According to r2SCAN, Cr_Ti in Cu3Au-type TiIr3 (1-in-8 replacement) has a lattice constant a of 3.843 Å, a mean distance from the doped site to its 12 nearest neighbours of 2.678 Å and a change in volume per atom of -0.628 %. At the r²SCAN+D3(BJ) level, AlIn3Se10 in P1 shows an energy of formation of -0.5 eV/atom. At the HSE06 level, Al substituting for Hg (site 2 of 2) in MgHg2Zn3Te6 in P3m1 (1 in 8) (remark: doubtful: it includes the strain energy of another functional's geometry) shows a substitution energy of 0.4 eV. At the PBEsol level, the (101) V4Pt5Au surface in P4/mmm (slab thickness = 10.7 Å) shows a net moment of 0.1 μB/atom. At the r²SCAN+rVV10 level, a 2D slab of ScInSnF6 in P3 (1-layer-thick film) (remark: doubtful) shows an ionization energy of 7.4 eV. At the LDA level, the (010) HfPtSi2 surface in Pmn2_1 (slab thickness = 11.4 Å) (remark: doubtful: it includes the strain energy of another functional's geometry) shows a surface energy of 2.0 J/m2. According to HSE06, the (010) BaCu2Al surface in Pmmn (slab thickness = 13.9 Å) has a calculated band gap of 0.0 eV. According to HSE06, neutral V_H (next to 1 S) in Cs2H2SSe in P1 (supercell size: 36 atoms) (remark: doubtful: differences from other cells or methods may come from unequal k-meshes, smearings or other settings) has a largest spin moment on one atom of 0.874 μB. According to EV93, ScBiSb2S6 in Cm has a mean electron mass of 0.69 m_e. At the MACE-MPA-0 (machine-learned potential) level, MgPt4Ni4 in I4/mmm shows an energy of formation of -0.2 eV/atom. According to HISS, neutral V_Te (3-fold site) in Cr4AlTe8 in F-43m (supercell size: 26 atoms) has a net spin moment of the cell of 24.02 μB and a largest spin moment on one atom of 3.695 μB. According to r2SCAN, the (100) surface of BaCuSi in P4/nmm (10.4 Å film) has a density of states within about 0.2 eV of the Fermi level of 0.436 states/eV per atom. At the HSE06 level, Sb_Hf in Hf3Zn3N in Fd-3m (1-in-12 replacement) shows a substitution energy of 2.5 eV. At the r²SCAN+rVV10 level, neutral V_Fe (site 2 of 4) in Fe13Ir3 in P4/mmm (supercell size: 32 atoms) shows a density of states within about 0.4 eV of the Fermi level of 0.542 states/eV per atom, a spin polarisation near the Fermi level of -35.31 %, a net spin moment of the cell of 75.94 μB and a largest spin moment on one atom of 3.120 μB. At the AM05 level, Cl_Se (next to 2 Hf and 1 Te) in a sheet of HfTeSe4 (1-in-24 replacement) (remark: doubtful) shows a work function of 4.5 eV. According to AM05, Hf_Lu in LuH3 in P-3c1 (1-in-6 replacement) (remark: doubtful: it includes the strain energy of another functional's geometry) has a substitution energy of 0.8 eV. According to r²SCAN+SOC, W substituting for Ti in TiAg4 in C2/m (1 in 6) has a density of states within about 0.4 eV of the Fermi level of 0.743 states/eV per atom. At the r²SCAN+rVV10 level, La_Ba (5-fold site) in Ba2OFAt in C2/m (1-in-12 replacement) shows a substitution energy of 0.0 eV. At the PBEsol level, the (100) HfCo2B2 surface in I4/mmm (slab thickness = 5.1 Å) shows a density of states within about 0.2 eV of the Fermi level of 0.696 states/eV per atom. According to r2SCAN, Bi substituting for S in Ag2SO3 in P21/c (1 in 8) has a lattice constant a of 4.589 Å, a lattice constant b of 7.963 Å, a lattice constant c of 10.54 Å, a mean distance from the doped site to its 3 nearest neighbours of 2.064 Å and a change in volume per atom of 1.527 %. According to BLYP, neutral V_Se (site 3 of 3) in HgZn5Se3Te3 in P3m1 (36-atom supercell, elemental reference states) (remark: doubtful: it includes the strain energy of another functional's geometry) has a defect formation energy of 0.7 eV. According to HSE06, Ca2MgTe3 in Immm has an onset of strong absorption (10 per μm) of 3.576 eV, a reflectance at 589 nm of 21.11 %, a refractive index at 589 nm of 2.700, an extinction coefficient at 589 nm of 0.000, a refractive index at 193 nm of 2.008 and an extinction coefficient at 193 nm of 2.445. According to HSEsol+SOC, the (010) Zr3Pt3ZnAl2 surface in Amm2 (slab thickness = 18.3 Å) (remark: doubtful: it includes the strain energy of another functional's geometry) has a surface energy of 2.4 J/m2. In experiments on SnO2 (P42/mnm), the volume is 11.92 Å³/atom (diffraction). According to PBEsol, SnO2 in P6_3/mmc has a volume of 29 Å³/atom. According to r2SCAN, neutral V_Se in a sheet of Nb3Se2 (supercell size: 45 atoms) has a density of states within about 0.4 eV of the Fermi level of 0.446 states/eV per atom. At the PBEsol level, Cu_Au in TiAu4Zn3 in P4/mmm (1-in-16 replacement) shows a substitution energy of 0.4 eV. According to HSE06, the (010) Ru3GaAl2 surface in Cmmm (slab thickness = 19.0 Å) has a calculated band gap of 0.0 eV. According to HSE06, the (110) PdCrO4 surface in I4_1md (slab thickness = 4.5 Å) (remark: doubtful: this k-mesh is coarse for a metal) has an ionization energy of 7.9 eV. According to r2SCAN, In2AsSb in Pmc2_1 has an energy of formation of -0.3 eV/atom. At the HSE06 level, neutral V_Ti in HfZr2TiN4 in C2/m (supercell size: 32 atoms) shows a density of states within about 0.4 eV of the Fermi level of 0.255 states/eV per atom. According to r2SCAN, Pt2CuZn in R-3m has a density of states within about 0.2 eV of the Fermi level of 0.453 states/eV per atom and a mean Fermi velocity of 7.401 10⁵ m/s. According to HISS, the (010) Ca3YZr2N6 surface in C2/m (slab thickness = 10.0 Å) (remark: doubtful: it includes the strain energy of another functional's geometry) has a surface energy of 2.1 J/m2.